First-principles data

CsBiGeS4 [P21/c], on the r2SCAN+rVV10 structure; G0W0 from r²SCAN, plus r²SCAN's shift by spin-orbit coupling; calculated Eg (direct): 2.83 eV
antifluorite Mg2Si; DFT-PBEsol; longitudinal velocity of sound: 7.68 km/s; transverse sound speed cT: 4.82 km/s; Debye temperature TD: 572 K; vs expt.: Debye temperature 578 K (from elastic constants, from measured elastic constants)